Simulation summary

## BaMnGe (space group P4/nmm), P = 4 GPa
GGA-PBEsol results
atomic volume: 21.2 Å³ per atom
expt.: BaMnGe (P4/nmm) at ambient pressure: volume 26.73 Å³/atom (diffraction)

## SiGeO4 (space group Pnc2)
r²SCAN results
mean bond length at the Si site for 6-fold coordination: 1.801 angstrom

## Ge6SiC (space group Pm)
GGA-PBEsol results
atomic volume: 19.4 Å³ per atom

## HfSn2SiO8 (space group I-4m2)
rMGGAC results
computed min. direct gap: 3.680 eV

## Ca2Pd3Si (space group R-3m)
PET-OMat-S (machine-learned potential) results
atomic volume: 18.6 Å³ per atom

## copper germanium selenide (space group P31m)
DFT-LDA results
computed E_g: 0.00 eV
expt.: Cu2GeSe3 (Imm2): band gap 0.8 eV

## Mg2Al2Te4Se (space group P-3m1), uniaxial strain ε = +0.5% along [1-100]
rVV10 results
ΔE vs. the undeformed cell: 0.126 meV/atom
uniaxial normal stress (compression negative): 0.274 GPa

## KSr2Nb3O10 (space group P4/mmm)
HSE results
computed E_g: 2.92 eV